Calculated properties

monoclinic sodium nickel oxide, -2.4% biaxial strain in the (001) plane by LDA -> total magnetic moment per atom 0.25 μ_B/atom
HfTiWC (P-6m2) by MACE-MPA-0 (machine-learned potential) (remark: without LO-TO splitting) -> ω_max(Γ) 481 1/cm
zinc-blende cadmium sulfide by r²SCAN -> calculated band gap 1.41 eV; vs measured: band gap = 2.42 eV (sphalerite, 298 K)
InTe (indium monotelluride) (C2/m) by PET-OMat-S+D3(BJ) (machine-learned potential) -> atomic volume 30.5 Å³ per atom; vs measured: InTe (Fm-3m): volume = 29.22 Å³/atom (diffraction)
half-Heusler NiMnSb (F-43m) by LDA (remark: without LO-TO splitting) -> ω_max(Γ) 247 1/cm
TaPtAl2 (Pmc21) by GGA-PBEsol -> E_f -0.46 eV/atom
Au3CuSn4 (P2/m), -1.6% biaxial strain in the (010) plane by GGA-PBE -> calculated band gap 0.00 eV
zirconium rhenium selenide ZrReSe4, sheet by GGA-PBE -> mean nearest-neighbour distance 2.567 Å, vertical distance between the top and bottom atoms 3.458 Å, a 3.458 Å, unit cell dimension b 6.046 Å, average of the 6 shortest interatomic distances from the Zr site 2.679 Å
HfP (hafnium phosphide) (P63/mmc) by GGA-PBE -> electronic density of states near the Fermi level (within about 0.2 eV) 0.534 states/eV per atom, average Fermi velocity 4.437 10⁵ m/s
lithium molybdenum selenide LiMoSe2 (R-3m) by PET-OMAD-S (machine-learned potential) -> elastic constant C44 31.88 GPa, ν_H 0.282, polycrystalline P-wave velocity 4.129 km/s, transverse acoustic velocity v_T in polycrystalline form 2.276 km/s, Θ_D (elastic) 293.6 K
magnesium lanthanum sulfide MgLa2S4 (Fd-3m) by GGA-PBEsol (remark: without LO-TO splitting) -> ω_max(Γ) 297 1/cm
La-Pt compound La3Pt2 (R-3) by BLYP -> atomic volume 29.6 Å³ per atom
B2 nickel monoaluminide (Pm-3m) by LDA -> atomic volume 11.4 Å³ per atom; vs measured: volume = 11.96 Å³/atom (diffraction)
In4GaB3N8 (P3m1) by PET-OMAD-S (machine-learned potential) -> E_f 0.02 eV/atom
YGa3 (Pm-3m) by SCAN -> electronic density of states near the Fermi level (within about 0.2 eV) 0.392 states/eV per atom
Mn3GeC (Pm-3m) by GGA-PBE -> total magnetic moment per atom 0.58 μ_B/atom
rock-salt lead telluride (Fm-3m), at 1 GPa by r²SCAN -> calculated minimum direct band gap 0.990 eV; vs measured: PbTe (rocksalt, Fm-3m) at ambient pressure: smallest direct gap = 0.32 eV (300 K, direct)
magnesium beryllium nitride MgBe2N2 (P-3m1) by HSE06@PBE -> calculated band gap 5.44 eV
Ge4SSe3 (Pm) by GLLB-SC (remark: doubtful) -> conduction-band effective mass 0.28 m_0
HfSiO4 (hafnium silicate) (I-4m2) by LAK -> calculated minimum direct band gap 4.668 eV
Pd-Bi-Sn compound Pd5BiSn (R3m) by GGA-PBEsol (remark: doubtful: it includes the strain energy of another functional's geometry) -> E_f -0.20 eV/atom
Mn-Fe-Pd compound Mn2FePd (P4/mmm) by TPSS -> density of states at the Fermi level 0.638 states/eV per atom, average Fermi velocity 2.873 10⁵ m/s, spin polarization near the Fermi level 53.06 %, largest local spin magnetic moment μ_spin 3.199 Bohr magnetons
molybdenum tungsten telluride MoWTe4, sheet by optB88-vdW -> lowest optical-branch frequency at the BZ center (negative for an imaginary mode) 72.22 1/cm
Sn3Ge2Si (P3m1) by revPBE -> atomic volume 30.2 Å³ per atom
GaTe (gallium telluride), sheet, +0.8% biaxial strain in its plane by GGA-PBE -> orientationally averaged effective hole mass (harmonic average) 1.573 m_0, strain energy per atom 0.782 meV atom⁻¹, mean in-plane 2D stress (positive = tensile) 0.533 N/m
MnCo2 (P-3m1), +1% uniaxial strain along [1-100] by GGA-PBE -> electronic density of states near the Fermi level (within about 0.2 eV) 1.580 states/eV per atom, average Fermi velocity 2.797 10⁵ m/s
tantalum zinc boride TaZnB4 (Pmmm) by MACE-MPA-0 (machine-learned potential) (remark: doubtful: it relaxed to a cell whose proportions differ from the given one's by over 8%; without LO-TO splitting) -> ω_max(Γ) 828 1/cm
ZrN (zirconium nitride) (P63/mmc) by GGA-PBE -> electronic density of states near the Fermi level (within about 0.2 eV) 0.274 states/eV per atom
Ru2CoNi (P2/m) by LAK -> total magnetic moment per atom 1.34 μ_B/atom
GeSiP2O (Cc) by SevenNet-l3i5 (machine-learned potential) -> E_f -0.59 eV/atom
GaNbO4 (gallium niobate) (Pmc21) by GGA-PBEsol (remark: doubtful) -> conduction-band effective mass 2.40 m_0
HfGeSi2O8 (Imm2), at 5 GPa by HSE06@PBE -> calculated minimum direct band gap 4.763 eV